First-principles data

Li5AlO4 (Pmmn) by r2SCAN meta-GGA -> formation energy per atom -2.40 eV atom⁻¹
cubic HgF2 by r²SCAN+rVV10 -> volume 14.1 Å³/atom [lab value: volume = 14.17 Å³/atom (diffraction)]
Ho2Pt (Pnma) by r2SCAN meta-GGA (remark: 4f moments left out) -> net magnetization 0.00 μ_B/atom
(101)-oriented SrIr2Al4 surface (I4/mcm) by r2SCAN meta-GGA -> surface formation energy 1.43 J m⁻²